Calculated properties

compound; symmetry; system; theory; remark; result; observed
orthorhombic NbMoTe₄; Amm2, no. 38; uniaxial [100] strain of +1.6%, laterally clamped; r2SCAN+rVV10; -; "average nearest-neighbor distance ⟨d_NN⟩ 2.745 Å; shortest Nb–neighbor distance in the first coordination shell 2.790 Å; largest Nb–ligand distance in the first coordination shell 2.798 Å"; -
SrAs2O6; P-31m; at 7.5 GPa; r2SCAN meta-GGA; -; "cell length a 4.825 Å; lattice parameter c 5.282 Å; density 5.199 g/cm3; average nearest-neighbor distance ⟨d_NN⟩ 1.894 Å; mean distance between the arsenic site and the 6 closest atoms 1.824 Å"; SrAs2O6 (PbSb2O6 type, P-31m) at ambient pressure: a = 4.85, c = 5.41 Å
Ca2Ru2Zn; Immm; -; DFT (PBEsol); -; formation energy from the elements 0.0 eV/atom; -
orthorhombic Ga₂TaSbO₈; Cmmm, no. 65; at a pressure of 12 GPa; HSE06 hybrid DFT; -; "cell length a 6.321 Å; unit-cell parameter b 6.460 Å; lattice parameter c 6.061 Å; density 7.650 g/cm3; average nearest-neighbor distance ⟨d_NN⟩ 1.941 Å; shortest Ga–neighbor distance in the first coordination shell 1.949 Å"; -
trigonal Ga₃NAs₂; P3m1, no. 156; keeping the Ga₃NP₂ lattice; r2SCAN meta-GGA; -; "average nearest-neighbor distance ⟨d_NN⟩ 2.151 Å; mean distance between the arsenic site and the 4 closest atoms 2.319 Å"; -
SrZrTeO6; P312; -; DFT (PBEsol); -; θ_D from elastic constants 391.8 K; -
SrCF; C2/m; -4.5% biaxial strain in the (001) plane, other dimensions held; GW (G₀W₀@HSE06); -; calculated smallest direct gap 6.669 eV; -
monoclinic Bi₂InS₄I; C2/m, no. 12; biaxial ε_∥ = +1.5%, (001) plane; DFT (PBEsol); -; m_e* 0.35 m_0; -
tetragonal SrLi₄Ge₃; P4/mmm, no. 123; -; DFT (PBEsol); -; formation energy from the elements -0.3 eV/atom; -
triclinic MgIn₂SnAs₄; P1, no. 1; -; HSE06 hybrid DFT; -; atomic volume 28 A^3/atom; -
trigonal BeSe (beryllium selenide); P-3m1, no. 164; -; HSE06+D3; -; m_e* 0.45 m_0; -
monoclinic Ti₄Mo₃; Cm, no. 8; -; DFT (PBEsol); -; lowest optical phonon frequency at Γ (imaginary shown as negative) 117.8 cm-1; -
Sr4Co5Pd3Sn2Ge6; Fmm2; -; r2SCAN meta-GGA; -; calculated energy band gap 0.0 eV; -
tetragonal MgO (magnesium oxide); I4/m, no. 87; -; r2SCANh; -; calculated smallest direct gap 4.763 eV; MgO (Fm-3m): band gap 7.8 eV
triclinic C₁₄H₁₄N₄O₄; P-1, no. 2; biaxial ε_∥ = +3%, (001) plane; rVV10; doubtful; m_e* 3.12 m_0; -
trigonal FeAg₃C₆N₆; P-31m, no. 162; -; MACE-MPA-0 (machine-learned potential); -; formation energy from the elements 0.3 eV/atom; -
tetragonal InAl₄P₄As; I-4, no. 82; keeping the GaAl₄P₄As lattice; r2SCAN meta-GGA; -; calculated smallest direct gap 2.371 eV; -
tetragonal Ge₂Si; I4/mcm, no. 140; -; r2SCAN meta-GGA; -; formation energy from the elements 0.6 eV/atom; -
Ba2Mg4PdPt; Pm; -; DFT (PBEsol); -; atomic volume 26 A^3/atom; -
CrInTe4; P2/m; -; HSE06 hybrid DFT; -; magnetic moment per atom 0.0 μB per atom; -
TaIr3; Pmmn; -; HSE06 hybrid DFT; -; formation energy from the elements -0.7 eV/atom; -
monoclinic HfZr₂MoN₄; C2, no. 5; -; HSE06 hybrid DFT; -; electronic DOS in a window of about ±0.4 eV centered on the Fermi energy 0.239 states/eV per atom; -
rhombohedral ordered Ge₀.₈₇₅Si₀.₁₂₅C; R3m, no. 160; at a pressure of 1.5 GPa; rev-vdW-DF2; -; atomic volume 12 A^3/atom; -
cubic Mg₂FeH₆ (magnesium iron hydride); Fm-3m, no. 225; -; DFT-LDA; -; atomic volume 7 A^3/atom; volume 7.38 Å³/atom (diffraction)